DFT results

1. chalcopyrite zinc silicon phosphide, -0.8% biaxial strain parallel to (001): HSE06 hybrid DFT computed band gap 2.1 eV [experiment: unstrained ZnSiP2 (chalcopyrite, I-42d): band gap 2.1 eV]
2. HfSnSe4 (space group P-1), P-1 order with 58% unlike pairs: r2SCAN+D3(BJ) computed band gap 0.5 eV
3. Nb₄W₂Mo₃ (space group P-3m1), +1% biaxial (0001) strain at constant perpendicular cell length: DFT (PBEsol) E_strained − E_unstrained 4.709 meV per atom, average of the two in-plane principal stresses (tension taken as positive) 5.174 GPa
4. InS (indium monosulfide) (space group Pnnm), applied [010]–[001] shear of +1.5%: GLLB-SC electron effective mass m* 0.39 m0 [experiment: unstrained InS (orthorhombic, Pnnm): electron mass 0.4 m_e]
5. HfTa2VC3 (space group R3m): MS0 average DOS within approximately ±0.2 eV of the Fermi level 0.615 states/eV per atom
6. CaNiN (calcium nickel nitride) (space group P4₂/mmc): PET-OMat-S (machine-learned potential) C44 43.67 GPa, Voigt-Reuss-Hill Poisson ratio ν_VRH 0.278, vL (polycrystal) 6.669 km/s, polycrystalline transverse sound velocity 3.699 km/s, Debye temperature (elastic) 498.8 K
7. Mg₆Cd₂Zn₄Te₃S₉ (space group Pm): HSE06 hybrid DFT computed band gap 1.4 eV
8. Ta3O8 (space group Pmma), +1.5% uniaxial strain along [010]: DFT (PBEsol) mean atomic volume 14 Å³/atom [experiment: unstrained Ta3O8 (Pmma): volume 13.02 Å³/atom (diffraction)]
9. SnPt3Se8 (space group C2/m), +1.12% shear strain between [010] and [100]: rev-vdW-DF2 (remark: doubtful: it relaxed to a cell whose proportions differ from the given one's by over 8%) computed band gap 0.0 eV
10. Mg3Pd4Ga2 (space group P-3m1), -2.4% biaxial strain in the (0001) plane: r2SCAN+SOC average DOS within approximately ±0.2 eV of the Fermi level 0.344 states/eV per atom, average of the two in-plane principal stresses (tension taken as positive) -6.457 GPa
11. C₁₆H₂₂Se₈ (space group P-1): rVV10 formation enthalpy 0.0 eV atom⁻¹
12. Co2Mg3 (space group P-3m1), on the lattice of Co2In3: PBEsol+DMFT computed band gap 0.0 eV
13. HfPt2S2Se4 (space group P3m1), at 1 GPa: HSE12s computed lowest direct bandgap 1.459 eV
14. Zr₈V (space group I4/mmm), -1.5% biaxial strain parallel to (001): r2SCAN meta-GGA perpendicular strain ε⊥ along the (001) normal 2.213 %
15. P4SeO7 (space group P-1), at 8 GPa: HSE06+D3(BJ) computed lowest direct bandgap 3.886 eV
16. TaTi₃P₂ (space group I4mm): r2SCAN meta-GGA bulk elastic modulus 181 GPa
17. alpha-gallium oxide (space group R-3c), -1.2% biaxial strain parallel to (10-10): r2SCAN meta-GGA (remark: doubtful) harmonic mean of the directional hole effective masses 1.385 m0
18. MgBePbSiAs4 (space group C2): HSE06 hybrid DFT computed band gap 0.7 eV
19. Ta2VFe3 (space group R-3m), +1.5% biaxial strain in the (0001) plane: r2SCAN meta-GGA (remark: doubtful) average DOS within approximately ±0.2 eV of the Fermi level 0.725 states/eV per atom, near-EF spin polarization 19.96 %, largest atomic spin magnetic moment 2.377 Bohr magnetons, element-resolved orbital moment for the most magnetic element 0.047 Bohr magnetons, E_strained − E_unstrained 7.010 meV per atom, average of the two in-plane principal stresses (tension taken as positive) 5.326 GPa
20. CoNiFe6 (space group Cmmm), +4.5% shear strain between [010] and [100]: PBEsol+DMFT computed band gap 0.0 eV
21. Y₃InS₆ (space group Cmc2₁): Hartree-Fock computed band gap 9.5 eV
22. NbPdSi (space group Pnma), +2.4% biaxial strain in the (010) plane: HSE06 hybrid DFT mean atomic volume 15 Å³/atom
23. IrCo₄ (space group I4/m): PET-OMat-S (machine-learned potential) C44 139.5 GPa, Voigt-Reuss-Hill Poisson ratio ν_VRH 0.212, vL (polycrystal) 4.660 km/s, polycrystalline transverse sound velocity 2.816 km/s, Debye temperature (elastic) 408.5 K
24. NaFe₂BiO₆ (space group R3), spins antiparallel between neighbouring (0001) planes: r2SCAN meta-GGA computed band gap 0.5 eV